Pb3PtS4 (Cmmm, No. 65) by SevenNet-0 (machine-learned potential) => cell volume per atom 25.3 Å^3/atom
tetradymite-type Sb2SeTe2 (R-3m), +0.75% biaxial strain in the (0001) plane by LDA (VWN) => calculated VBM–CBM gap 0.00 eV [experiment: unstrained Sb2SeTe2 (R-3m): band gap 0.34 eV (296 K, optical transmission)]
CuPt-ordered AsGa2P, constrained to the Al2PAs lattice by PBEsol (remark: without LO-TO splitting) => top zone-centre optical mode 344 cm⁻¹
Ga2Al2SbAs3 (Fmm2), +1.8% shear strain between [001] and [010] by WC => hole conductivity effective mass (directional harmonic mean) 0.141 m0
HfN3TiV (P3m1, No. 156) by SevenNet-l3i5 (machine-learned potential) => C44 115.1 GPa, polycrystalline Poisson's ratio ν (Hill average) 0.344, aggregate compressional wave velocity V_P 6.424 km/s, transverse sound velocity v_t of the polycrystalline aggregate 3.129 km/s, Debye temperature from elastic constants 487.1 K
AgFSSr (P4/nmm, No. 129), -1.2% strain applied along the [001] axis by PBEsol+D3(BJ) => cell volume per atom 17.4 Å^3/atom
O5SbTa (Amm2, No. 38), -1.6% strain applied along the [010] axis by PBEsol => cell volume per atom 13.7 Å^3/atom
GeSi3Ti2 (C222, No. 21), uniaxial [001] strain of +2.4%, laterally clamped by PBE => D(E) averaged from about 0.4 eV below to about 0.4 eV above E_F 0.379 states/eV per atom, strain-induced change in total energy 6.401 meV/atom, longitudinal stress in uniaxial tension (+) or compression (−) 6.142 GPa
CdF7FeLi2 (Ima2, No. 46) by r2SCAN => maximum site-projected spin moment 4.290 Bohr magnetons
orthorhombic O5V2 (Pmmn, No. 59), at 2 GPa by r²SCAN+D3(BJ)-ATM => static dielectric constant κ 18.7 [experiment: O5V2 (Pmmn) at ambient pressure: static permittivity 13.8]
BiO6Pb2Ta (Fm-3m, No. 225) by PBE => cell volume per atom 15.9 Å^3/atom
W2MoCrN4 (P-3m1) by PBEsol (remark: doubtful) => B_0 386 GPa
Al2GeSiO7 (Cm) by PBE => E_form -2.53 eV atom⁻¹
CoO5Pr2Sr (I4/mcm, No. 140) by PBE+U => cell volume per atom 14.8 Å^3/atom
Ag4Br3Cl (Pm-3m) by PBE => conduction-band effective mass 0.21 m0
NiRu3 (Pmmm, No. 47) by PBEsol => D(E) averaged from about 0.2 eV below to about 0.2 eV above E_F 1.207 states/eV per atom, mean Fermi speed 3.789 10⁵ m/s